Calculated properties

At the HSE06@PBE level, a nanosheet of rhombohedral cadmium tin sulfide CdSnS$_{2}$ in R3m (2-layer-thick film) (remark: doubtful) shows an electron affinity (EA) of 4.48 eV. At the HSE06@PBE level, the (100) surface plane of matlockite (PbFCl) in P4/nmm (slab thickness = 4.1 Å) shows an electron affinity (EA) of 2.95 eV. According to r²SCAN, the (110) surface plane of cubic sodium bismuthide (slab thickness = 13.4 Å) has an electron affinity (EA) of 3.42 eV. At the DFT-LDA level, the (110) surface plane of zinc-blende indium(III) phosphide in F-43m (slab thickness = 4.2 Å) shows an electron affinity (EA) of 3.77 eV. When it is measured, the electron affinity is 4.4 eV ((110) face, derived from the photoelectric threshold). According to DFT-LDA, the (110) surface plane of tetragonal RbCsFCl in P4mm (slab thickness = 9.5 Å) has an electron affinity (EA) of 1.30 eV. According to DFT-LDA, the (11-20) surface plane of rhombohedral cadmium tin arsenide (CdSnAs$_{2}$) in R-3m (slab thickness = 4.0 Å) has an electron affinity (EA) of 4.06 eV. In experiments on CdSnAs2 (I-42d), the electron affinity is 4.9 eV. At the HSE level, a nanosheet of rhombohedral GeCrTe$_{3}$ in R-3 (2-layer-thick film) shows an electron affinity (EA) of 4.29 eV. At the HSE06@PBE level, the (10-10) surface plane of hexagonal magnesium sulphide (MgS) in P6$_{3}$mc (slab thickness = 3.5 Å) shows an electron affinity (EA) of 3.37 eV. At the RPBE level, the (010) surface plane of monoclinic dicopper tin trisulfide (slab thickness = 17.5 Å) shows an electron affinity (EA) of 4.63 eV. At the GGA-PBEsol level, the (001) surface plane of c-silicon (16.3 Å thick hydrogen-passivated film) shows an electron affinity (EA) of 4.04 eV. At the GGA-PBE level, the (010) surface plane of orthorhombic magnesium zinc oxide Mg$_{2}$ZnO$_{3}$ in Immm (slab thickness = 4.3 Å) shows an electron affinity (EA) of 2.80 eV. According to r²SCAN, the (11-20) surface of Sn4GeSeTe4 in R3m (4.3 Å film) has an electron affinity (EA) of 3.78 eV. According to GGA-PBEsol, the (100) surface of InScO3 in C2/m (17.2 Å film) has an electron affinity (EA) of 4.12 eV. At the GGA-PBE level, the (11-20) surface of BaSrCuO2Br in R3m (6.1 Å film) shows an electron affinity (EA) of 1.77 eV. According to GGA-PBEsol, the (001) surface of orthorhombic CaCl2 in Pnnm (8.2 Å film) has an electron affinity (EA) of 1.96 eV. According to rev-vdW-DF2, the (100) surface plane of orthorhombic SnSi$_{2}$Ge$_{3}$ in Pmn2$_{1}$ (8.2 Å thick hydrogen-passivated film) has an electron affinity (EA) of 3.56 eV. According to GGA-PBE, the (100) surface plane of orthorhombic indium gallium aluminum antimonide In$_{2}$GaAl$_{2}$Sb$_{5}$ in Imm2 (slab thickness = 6.8 Å) has an electron affinity (EA) of 4.49 eV. According to LAK, a nanosheet of litharge (lead monoxide) (thickness 1 layer) has an electron affinity (EA) of 1.78 eV. At the vdW-DF-cx level, a sheet of TlAlBr4 in C2/m (2 layers) shows an electron affinity (EA) of 3.80 eV. At the HSE level, the (11-20) surface plane of rhombohedral SnPbSSe in R3m (slab thickness = 8.5 Å) shows an electron affinity (EA) of 3.29 eV. At the HSE level, the (010) surface plane of orthorhombic In$_{3}$P$_{2}$As in Imm2 (slab thickness = 6.4 Å) shows an electron affinity (EA) of 4.27 eV. According to r²SCAN, the (111) surface plane of cubic lead(II) fluoride (slab thickness = 6.8 Å) has an electron affinity (EA) of 1.84 eV. According to HSE, a nanosheet of Bi$_{2}$Te$_{2}$S has an electron affinity (EA) of 4.36 eV. At the PW91 level, the (10-10) surface of wurtzite ZnO in P63mc (11.2 Å film) shows an electron affinity (EA) of 4.85 eV. Measurements on it find an electron affinity of 4.6 eV (single crystal, (10-10) face, sputtered and annealed, extrapolated to time zero after annealing, ARUPS).